A15 V3Au (No. 223) by PBE -> atomic volume 14.4 A^3/atom; vs experiment: V3Au (Pm-3m): volume = 15.57 Å³/atom (diffraction)
AuScO2 (No. 166) by r²SCAN+rVV10 -> atomic volume 13.6 A^3/atom
LaEuAl2O6 (No. 155) by PBE -> atomic volume 10.9 A^3/atom
Ta4VB4 (No. 71) by PBE -> atomic volume 11.7 A^3/atom
TlPbBiF6 (No. 44) by r2SCAN -> atomic volume 17.6 A^3/atom
YAsOSe2 (No. 11) by r2SCAN -> atomic volume 21.5 A^3/atom
Y3AlO6 (No. 36) by HSE06 -> atomic volume 13.0 A^3/atom
BaTiSeS2 (C2221) by HSE06 -> atomic volume 24.3 A^3/atom
Cu2ZnAl3 (No. 63) by r2SCAN -> atomic volume 14.3 A^3/atom
ordered Cs0.75Li0.25Pb (No. 115) by PBE -> atomic volume 48.5 A^3/atom
Sr5CaSn3 (No. 44) by r2SCAN -> atomic volume 41.6 A^3/atom
SrFeH8 (Ccce) by r2SCAN -> atomic volume 8.1 A^3/atom